Simulation summary

[PBEsol] ordered Ga0.8Al0.2As in I-4, tetragonal: volume per atom = 23 Å³/atom
[PBEsol] alpha-quartz O2Si, H_O, 1 of 18 replaced (remark: doubtful): highest spin moment of any atom = 0.072 Bohr magnetons
[PBEsol] ZnGeN2 in P21/c, (010) surface, 15.9 Å film: average nearest-neighbor distance = 1.882 angstrom, slab thickness between the outermost nuclei = 14.50 angstrom, minimum atomic pair distance r_min = 1.762 angstrom
[PBEsol] ordered Ga0.8Al0.2P in I-4m2, tetragonal, (1 0 0) surface plane, thickness t = 3.9 Å: average nearest-neighbor distance = 2.285 angstrom, slab thickness between the outermost nuclei = 2.831 angstrom, minimum atomic pair distance r_min = 2.279 angstrom
[r²SCAN] Co2Ge2La in I4/mmm, tetragonal: cell parameter a = 4.026 angstrom, c lattice constant = 10.49 angstrom, density = 7.854 g cm⁻³, average nearest-neighbor distance = 2.506 angstrom, minimum atomic pair distance r_min = 2.336 angstrom; vs experiment: a = 4.11, c = 10.26 Å (powder X-ray diffraction)
[PBEsol] Pt in Fm-3m, Li substituting for Pt, 1 in 27: cell parameter a = 3.904 angstrom, mean dopant-site bond length (CN = 12) = 2.718 angstrom, volume change per atom = -0.965 %
[PBEsol] AlGaInSb3 in Imm2, orthorhombic, neutral Al_i, in-plane biaxial strain of +2%, (100)-oriented ({100} in the tetragonal setting), supercell size 30 atoms, elemental reference states (remark: doubtful): energy of formation = 1.6 eV
[SevenNet-0 (machine-learned potential)] AlGaO6Sc2 in R3, rhombohedral, Hf_Sc (site 1 of 2), 1 of 8 replaced: substitutional energy = 0.1 eV
[PBEsol+D3(BJ)] Cd3HgSTe3 in Cm, monoclinic (remark: doubtful: it includes the strain energy of another functional's geometry): mixing enthalpy with respect to Cm Cd3HgTe4 and Cm Cd3HgS4 = 27.32 meV/atom
[r²SCAN] AsSb3 in R-3m, rhombohedral (remark: doubtful: it includes the strain energy of another functional's geometry): mixing energy relative to Sb and As in the R-3m structure = 13.80 meV/atom
[SCAN] ordered Cs0.5Li0.5Br in P4/nmm, tetragonal, (1 0 0) surface plane, thickness t = 15.7 Å: E_vac − E_VBM = 6.3 eV
[PET-OMAD-S (machine-learned potential)] Al9Nb3Ti4 in P4/mmm, tetragonal, neutral Ti_Nb (site 1 of 2), 32-site supercell, all Δμ = 0 relative to the elemental phases: energy of formation = -0.2 eV
[MACE-MPA-0 (machine-learned potential)] AlGaInO6Sc in Cm, monoclinic: volume per atom = 12 Å³/atom
[r²SCAN] rutile CoF2, Ni_Co, 1 of 8 replaced (remark: doubtful): net spin magnetisation per cell = 5 Bohr magnetons, highest spin moment of any atom = 2.613 Bohr magnetons
[PBEsol] Rh2Sn in Pnma, orthorhombic: volume per atom = 16 Å³/atom; vs experiment: volume = 15.94 Å³/atom (diffraction)
[HSE06] Hg2Te3Zn in Imm2, orthorhombic, (1 0 0) surface plane, thickness t = 9.1 Å: theoretical direct band gap = 1.508 eV
[LDA] ordered Hf0.5Zr0.5N in P4/mmm, tetragonal (remark: doubtful: it includes the strain energy of another functional's geometry): mixing enthalpy with respect to Fm-3m ZrN and Fm-3m HfN = 3.121 meV/atom
[PBEsol] ordered Ga0.2Al0.8As in I-4, tetragonal: volume per atom = 23 Å³/atom
[rVV10] BN in P-6m2, sheet, 3 layers: E_vac − E_VBM = 5.8 eV
[PBE] BiGa in P4/nmm, tetragonal, (0 0 1) surface plane, thickness t = 9.4 Å: work function Φ = 4.3 eV
[MACE-MPA-0 (machine-learned potential)] CdCl4Rb2 in I4/mmm, tetragonal, (1 0 0) surface plane, thickness t = 5.2 Å: surface energy σ = 0.1 J m⁻²
[PBE+D3(BJ)] O4PbSn3 in Amm2, orthorhombic, sheet, N = 2 layers: theoretical direct band gap = 1.789 eV
[MACE-MPA-0 (machine-learned potential)] AlB3In2N6 in Cm, monoclinic: B0 = 137 GPa
[HSE06] wurtzite SiGe in P63mc: theoretical band gap Eg = 1.0 eV; vs experiment: Si0.5Ge0.5 (alloy, amorphous): optical gap = 1.43 eV (film, hydrogenated a-Si,Ge:H, about 50 at.% Ge, magnetron sputtered, Tauc plot)
[r²SCAN] CaGaN in P4/nmm, tetragonal, Zn_Ga, with 25% zinc: D(E) averaged from about 0.4 eV below to about 0.4 eV above EF = 0.149 states/eV per atom
[PBE] CoPdSi2 in P21/m: D(E) averaged from about 0.2 eV below to about 0.2 eV above EF = 0.329 states/eV per atom
[r²SCAN] AgInMg6 in P4/mmm, tetragonal, Li_Mg (next to 4 In and 8 Mg), 1 of 24 replaced: D(E) averaged from about 0.4 eV below to about 0.4 eV above EF = 0.367 states/eV per atom
[LDA] AlGaIn2Sb4 in Pm, monoclinic: volume per atom = 31 Å³/atom
[rev-vdW-DF2] C54 TiGe2 in Fddd, (100) surface, 5.0 Å film (remark: doubtful: it includes the strain energy of another functional's geometry): surface energy σ = 1.6 J m⁻²
[LDA] C3Ta3Ti in R3m, rhombohedral, Sc_Ta (site 1 of 3), 1 of 12 replaced: substitutional energy = -0.3 eV
[r²SCAN] ordered Zr0.25Ti0.75Si in Pm, monoclinic, neutral Zr_Ti (site 2 of 3), 32-site supercell, all Δμ = 0 relative to the elemental phases: energy of formation = -0.1 eV
[PBE] B20 CoSi in P213, cubic, neutral Si_Co, 32-site supercell: mean outward relaxation of the nearest neighbours around the defect = 0.022 angstrom, maximum host-atom displacement Δr_max = 0.147 angstrom